{"formula": "Al4Pd5Y", "sg": "No. 123", "case": "uniaxial [100] strain of +0.75%", "xc": "HISS", "average volume per atom [Å³/atom]": 15.4}
{"formula": "Y2Au2ZnHg2", "sg": "P-1", "case": "P-1 order with 75% unlike pairs", "xc": "GGA-PBEsol", "average volume per atom [Å³/atom]": 21.0}
{"formula": "CoPdO2 delafossite", "case": "uniaxial [0001] strain of +2%", "xc": "MACE-MPA-0 (machine-learned potential)", "average volume per atom [Å³/atom]": 11.1}
{"formula": "MgGe2I6", "sg": "No. 12", "xc": "rev-vdW-DF2", "average volume per atom [Å³/atom]": 35.4}
{"formula": "Mo5V2", "sg": "No. 12", "xc": "GGA-PBEsol", "average volume per atom [Å³/atom]": 14.6}
{"formula": "MoMgO4", "sg": "No. 125", "xc": "PET-OMat-S (machine-learned potential)", "average volume per atom [Å³/atom]": 11.1, "experiment": "MoMgO4 (C2/m): volume 13.23 Å³/atom (293 K, diffraction)"}
{"formula": "NiGeO3", "sg": "No. 148", "case": "R-3 atomic arrangement with 25% mixed pairs", "xc": "HSE", "average volume per atom [Å³/atom]": 9.6}
{"formula": "MoCr4", "sg": "No. 166", "xc": "optPBE-vdW", "average volume per atom [Å³/atom]": 12.5}
{"formula": "AgScCa2S4", "sg": "No. 10", "xc": "GGA-PBEsol", "average volume per atom [Å³/atom]": 20.3}
{"formula": "Al2Ca2Te5", "sg": "No. 164", "xc": "PET-OMAD-S+D3(BJ) (machine-learned potential)", "average volume per atom [Å³/atom]": 30.4}
{"formula": "MnFe2", "sg": "No. 71", "xc": "MACE-MPA-0 (machine-learned potential)", "remark": "not the ground state", "average volume per atom [Å³/atom]": 10.7}
{"formula": "Al3Ga4As7", "sg": "No. 146", "xc": "r²SCAN", "average volume per atom [Å³/atom]": 22.8}
{"formula": "CuCNS", "sg": "P63mc", "xc": "GGA-PBEsol", "average volume per atom [Å³/atom]": 16.6, "experiment": "CuCNS (Pbca): volume 16.53 Å³/atom (diffraction)"}
{"formula": "Ti2LaNaO6", "sg": "No. 123", "case": "(100) biaxial strain, ε = +1%", "xc": "r²SCAN", "average volume per atom [Å³/atom]": 11.9}
{"formula": "ZrMn6Ge6", "sg": "P6/mmm", "case": "spins parallel", "xc": "GGA-PBEsol", "average volume per atom [Å³/atom]": 13.6, "experiment": "ZrMn6Ge6 (P6/mmm): volume 14.27 Å³/atom (diffraction)"}
{"formula": "Pd3Zn", "sg": "No. 194", "xc": "r²SCAN", "average volume per atom [Å³/atom]": 14.6}
{"formula": "HgRb2Cs2Sb2", "sg": "No. 166", "xc": "HSE", "average volume per atom [Å³/atom]": 53.6}
{"formula": "TiW3C2Ge2", "sg": "No. 156", "xc": "PET-MAD-S 1.6 (machine-learned potential)", "average volume per atom [Å³/atom]": 13.1}
{"formula": "VTiO4", "sg": "No. 26", "case": "(001) biaxial strain, ε = +1.5%", "xc": "SevenNet-0 (machine-learned potential)", "average volume per atom [Å³/atom]": 17.1}
{"formula": "ZnBa2SeO6", "sg": "No. 225", "xc": "GGA-PBEsol", "average volume per atom [Å³/atom]": 12.5}
{"formula": "Al2CuTi2", "sg": "No. 160", "case": "uniaxial [0001] strain of +2%", "xc": "PET-OMAD-S (machine-learned potential)", "average volume per atom [Å³/atom]": 15.5}
{"formula": "Ge2S3H2", "sg": "R-3", "xc": "MACE-MPA-0+D3(BJ) (machine-learned potential)", "average volume per atom [Å³/atom]": 19.7}
{"formula": "Sn3Pd2Hf3", "sg": "No. 189", "xc": "r²SCAN", "average volume per atom [Å³/atom]": 20.3}
{"formula": "LuTaS4", "sg": "P2/m", "xc": "rVV10", "average volume per atom [Å³/atom]": 22.6}
{"formula": "GaZn3Ir2Fe4Ru2Ti4", "sg": "No. 42", "case": "2 GPa", "xc": "GGA-PBEsol", "average volume per atom [Å³/atom]": 12.9}
{"formula": "PbGeAs2", "sg": "No. 122", "xc": "mBEEF", "remark": "doubtful: it relaxed to a cell whose proportions differ from the given one's by over 8%", "average volume per atom [Å³/atom]": 27.4}
{"formula": "BiCaCs", "sg": "No. 129", "case": "3 GPa", "xc": "HSE", "average volume per atom [Å³/atom]": 40.1}
{"formula": "Hg6S4SeTe", "sg": "P3m1", "xc": "Stillinger-Weber (force field)", "average volume per atom [Å³/atom]": 26.8}
{"formula": "RuNi2Cu3", "sg": "Pm", "case": "+1% biaxial strain in the (010) plane", "xc": "GGA-PBEsol", "average volume per atom [Å³/atom]": 11.5}
{"formula": "AuHSe", "sg": "No. 2", "xc": "r²SCAN+D3(BJ)", "average volume per atom [Å³/atom]": 19.6}
{"formula": "Zn6HgCdTe8", "sg": "No. 8", "case": "uniaxial [010] strain of -1.5%", "xc": "GGA-PBEsol", "average volume per atom [Å³/atom]": 29.3}
{"formula": "Ge7S5Se2", "sg": "No. 166", "xc": "r²SCAN", "average volume per atom [Å³/atom]": 20.3}